First-principles data

crystal & symmetry & system & method & remark & result & experiment \\
\hline
BeCu2SiSe4 & I-42m & As substituting for Se, 1 in 16 & r2SCAN meta-GGA & - & cell length a 5.299 angstrom; cell length c 11.22 angstrom; average nearest-neighbor distance at the 4-coordinate dopant site 2.296 angstrom; ΔV_atom/V_atom -0.097 % & - \\
BaSi4O9 & P-6c2 & - & r2SCAN meta-GGA & - & cell length a 6.512 angstrom; cell length c 9.383 angstrom & - \\
Ti5Zn2Al & I4/mmm & substitutional vanadium on the titanium site (next to 4 Al and 8 Ti), substituted fraction x = 1/20 & r2SCAN meta-GGA & - & substitution energy E_sub 0.28 eV & - \\
Cu3AsS4 & P-43m & neutral copper monovacancy, 32 atoms/cell & DFT (PBEsol) & - & N(E) within ~0.4 eV of EF 0.458 states/eV per atom & - \\
Y5ScAsS5 & P1 & - & DFT (PBEsol) & - & vL (polycrystal) 5.851 km/s; vt (polycrystal) 3.247 km/s; Debye temperature derived from elastic moduli 394.2 K & - \\
tetragonal diplatinum silicide & - & substitutional cobalt on the platinum site, substituted fraction x = 1/16 & r2SCAN meta-GGA & doubtful: the cell's symmetry or starting geometry may have kept it from a lower structure & substitution energy E_sub 0.91 eV & - \\
dizirconium silicide & I4/mcm & substitutional strontium on the zirconium site, substituted fraction x = 1/16 & DFT (PBEsol) & - & cell length a 6.601 angstrom; cell length c 5.322 angstrom; average nearest-neighbor distance at the 15-coordinate dopant site 3.271 angstrom; ΔV_atom/V_atom 2.511 % & - \\
InGa4P2As3 & I-4m2 & (100)-oriented surface, 6.0 Å slab & HISS & doubtful: it includes the strain energy of another functional's geometry & surface energy γ 0.84 J/m2 & - \\
Mg2Y3Au2AgIn & Amm2 & (110)-oriented surface, 5.8 Å slab & DFT (PBEsol) & - & theoretical bandgap energy 0.00 eV & - \\
NbRhSb & F-43m & (110)-oriented surface, 8.7 Å slab & r2SCAN meta-GGA & doubtful & largest on-site spin moment 0.000 μ_B & - \\
Hf5SnSb2 & I4/mcm & (101)-oriented surface, 12.5 Å slab & r2SCAN meta-GGA & - & surface energy γ 1.28 J/m2 & - \\
Sc4AgCu2Ga & R-3m & substitutional palladium on the silver site, substituted fraction x = 1/4 & HSE06 hybrid DFT & - & substitution energy E_sub -1.65 eV & - \\
Rb3Cd2Cl7 & I4/mmm & (100) surface, 7.8 Å film & HSE06 hybrid DFT & - & electron affinity χ 2.91 eV & - \\
Zr2S3 & C2/m & neutral zirconium monovacancy (site 1 of 3), 30-site supercell, μ_S at the S-rich limit & optB88-vdW & doubtful: it includes the strain energy of another functional's geometry & formation energy -1.65 eV & - \\
PtAgF4 & Fmmm & substitutional iridium on the platinum site, substituted fraction x = 1/4 & r2SCAN meta-GGA & doubtful: it includes the strain energy of another functional's geometry & substitution energy E_sub -0.36 eV & - \\
FeCo3Si4 & R3 & substitutional gallium on the silicon site (next to 6 Co, 1 Fe and 6 Si), substituted fraction x = 1/16 & PBEsol+DMFT & - & largest screened d-shell local moment in the paramagnetic phase 0.396 μ_B; instantaneous d-shell moment (maximum over sites) 1.648 μ_B & - \\
lithium peroxide & Pnma & (110)-oriented surface, 7.9 Å slab & HSE06 hybrid DFT & - & theoretical lowest direct band-gap energy E_dir 4.216 eV & bulk LiO (P63/mmc): optical gap 3.0 eV (powder, 295 K, UV/Vis diffuse reflectance) \\
Cd3SnS4 & P4/mmm & substitutional selenium on the sulfur site (next to 5 Cd and 1 Sn), substituted fraction x = 1/16 & r2SCAN+SOC & - & N(E) within ~0.4 eV of EF 0.100 states/eV per atom & - \\
MgY2HfO6 & P21/c & - & MS0 & - & theoretical bandgap energy 5.38 eV & - \\
PdNi3Se6 & R3 & neutral native palladium interstitial, 30-atom simulation cell, with respect to the elemental phases & DFT (PBEsol) & - & formation energy 0.01 eV & - \\
RbK2Bi & P-6m2 & (11-20) surface, 12.4 Å film & DFT (PBEsol) & - & VBM depth below vacuum 2.59 eV & - \\
AgZn2GaSe4 & Pm & P substituting for Se (next to 1 Ga and 3 Zn), 1 in 16 & PET-OMat-S (machine-learned potential) & - & substitution energy E_sub 0.84 eV & - \\
yttrium hexaboride & Pm-3m & substitutional ruthenium on the yttrium site, substituted fraction x = 1/8 & r2SCAN meta-GGA & - & cell length a 4.099 angstrom; ΔV_atom/V_atom 0.705 % & - \\
Mn2Ag2AlS6 & C2/m & (010) surface, 5.1 Å film & DFT (PBEsol) & - & total magnetic moment per atom 0.60 μ_B/atom & - \\
Sr3Sn2O7 & Cmcm & substitutional arsenic on the oxygen site (site 1 of 4), substituted fraction x = 1/28 & PBEsol+D3(BJ) & - & net spin magnetic moment per cell 1 μ_B; largest on-site spin moment 0.641 μ_B & - \\
Hf3Cr2C2N3 & R3m & O substituting for N (site 1 of 3), 1 in 12 & DFT (PBEsol) & - & N(E) within ~0.4 eV of EF 0.471 states/eV per atom; spin polarisation in the vicinity of the Fermi level 37.83 %; net spin magnetic moment per cell 14.17 μ_B; largest on-site spin moment 1.753 μ_B & - \\
cadmium diarsenide & I4122 & substitutional bismuth on the cadmium site, substituted fraction x = 1/8 & MACE-MPA-0 (machine-learned potential) & - & substitution energy E_sub 0.57 eV & - \\
ZrTi3Te8 & - & neutral Zr-on-Ti antisite in a sheet, 36-atom cell & DFT (PBEsol) & - & work function 4.84 eV & - \\
Ca3VN3 & Cmcm & substitutional chromium on the vanadium site, substituted fraction x = 1/4 & r2SCAN+rVV10 & - & net spin magnetic moment per cell 1 μ_B; largest on-site spin moment 0.763 μ_B & - \\
Hf2TaNbGe2 & Immm & (001)-oriented surface, 14.7 Å slab & r2SCAN+SOC & - & work function 3.19 eV & - \\
Sc6ON4 & C2/m & - & DFT (PBEsol) & - & ΔHf -2.14 eV/atom & - \\
LaVN2 & P31 & substitutional phosphorus on the nitrogen site, substituted fraction x = 1/18 & r2SCAN meta-GGA & - & substitution energy E_sub 1.74 eV & - \\